First-principles data

* W2ZrC3 [#71]: DFT-r2SCAN volume 11.1 Å3/atom
* Ce2N2Cl5 [#65]: DFT-r2SCAN volume 26.9 Å3/atom
* Fe2MgO4 [#74]: DFT-r2SCAN volume 10.4 Å3/atom [experimental value: Fe2MgO4 (P4122): volume 9.98 Å³/atom (diffraction)]
* ordered In0.6Al0.4P [#166]: DFT-PBEsol volume 18.6 Å3/atom
* In2CuAu2Ag [#156]: MACE-MPA-0 (machine-learned potential) volume 18.6 Å3/atom
* CrBaF6 [#225], spins 120° spiral: DFT-r2SCAN volume 21.4 Å3/atom [experimental value: CrBaF6 (R-3m): volume 13.83 Å³/atom (diffraction)]
* In3CuCo4 [#156]: SOGGA11 volume 16.4 Å3/atom
* tetradymite-type Bi2Te2Se [R-3m], +4.5% uniaxial strain along [11-20]: rVV10 volume 34.4 Å3/atom
* Rh6Zn3Al2Ga [Cmmm]: DFT-r2SCAN volume 13.3 Å3/atom
* La2PbO4 [#63]: DFT-r2SCAN volume 17.9 Å3/atom
* TiCaN2O8 [#147]: DFT-PBEsol volume 10.1 Å3/atom
* La6In3PSe2 [C2/m]: DFT-HSE06 volume 31.4 Å3/atom